Simulation summary

K2SeS2 (Cmc21, No. 36) by PBE+D4 (remark: doubtful: it includes the strain energy of another functional's geometry) → formation energy -0.8 eV per atom
monoclinic gallia by LDA → formation energy -2.1 eV per atom; vs experimental value: formation enthalpy = -1083.3 kJ/mol (298 K)
Sn3GeSSe7 (Pm, No. 6), free-standing 2D crystal, 1 ML by SevenNet-0+D3(BJ) (machine-learned potential) → formation energy -0.3 eV per atom
Ti5Hf3Si8 (Pm, No. 6) by TPSS (remark: doubtful: it includes the strain energy of another functional's geometry) → formation energy -0.8 eV per atom
MoW2Si6 (Immm, No. 71) by PET-OMat-S (machine-learned potential) → formation energy -0.4 eV per atom
Ge2CO2 (I-4m2, No. 119) by SevenNet-0+D3(BJ) (machine-learned potential) → formation energy -0.7 eV per atom
Hf2Ti2CN3 (R-3m) by PET-MAD-S 1.6 (machine-learned potential) → formation energy -1.7 eV per atom
NbTaLiNaO6 (R3, No. 146) by rSCAN (remark: doubtful: it includes the strain energy of another functional's geometry) → formation energy -2.8 eV per atom
AuCoZr4 (I422, No. 97) by GGA-PBE → formation energy -0.3 eV per atom
Si2CGe (Pmn21, No. 31) by SevenNet-0 (machine-learned potential) → formation energy 0.2 eV per atom
LuGaO3 (Cm, No. 8) by MACE-MPA-0 (machine-learned potential) → formation energy -2.8 eV per atom
tetragonal zirconium oxide by r²SCAN → formation energy -3.7 eV per atom; vs experimental value: ZrO2 (phase not stated): formation enthalpy = -3.7889 eV/atom
Sb2SSeTe (R3m, No. 160), free-standing 2D crystal, 1 ML by r2SCAN+D3(BJ) → formation energy -0.2 eV per atom
SnSTe (P3m1, No. 156), free-standing 2D crystal, 1 ML by PET-MAD-S 1.6 (machine-learned potential) (remark: doubtful: it includes the strain energy of another functional's geometry) → formation energy -0.2 eV per atom
L12 Ir3Sc by GGA-PBE (remark: doubtful: it includes the strain energy of another functional's geometry) → formation energy -0.6 eV per atom
HfS3 (P21/m) by PBE+D3(BJ) → formation energy -1.4 eV per atom
Ti2NiCoCa6O12 (R32, No. 155) by GGA-PBEsol → formation energy -2.7 eV per atom
Al2InP2As (P3m1, No. 156) by PET-OMat-S (machine-learned potential) → formation energy -0.4 eV per atom
heazlewoodite (nickel subsulphide) by RPBE (remark: doubtful: it includes the strain energy of another functional's geometry) → formation energy -0.3 eV per atom; vs experimental value: formation enthalpy = -48.5 kcal/mol (heazlewoodite)
Nb2MgO5 (Cmcm, No. 63) by GGA-PBEsol → formation energy -2.6 eV per atom
Hg2SO4 (mercurous sulphate) (P2/c, No. 13) by r²SCAN (remark: doubtful: it includes the strain energy of another functional's geometry) → formation energy -1.0 eV per atom; vs experimental value: formation enthalpy = -740 kJ/mol (298.15 K, CODATA evaluation of measurements)
SnPb2Si3Ge6 (Cm) by LDA → formation energy 0.1 eV per atom
SnGa2Ag9 (P-3m1, No. 164) by LDA (remark: doubtful: it includes the strain energy of another functional's geometry) → formation energy 0.0 eV per atom
PtSnSe4 (P2/m, No. 10) by PET-MAD-S 1.6 (machine-learned potential) (remark: doubtful: it includes the strain energy of another functional's geometry) → formation energy -0.4 eV per atom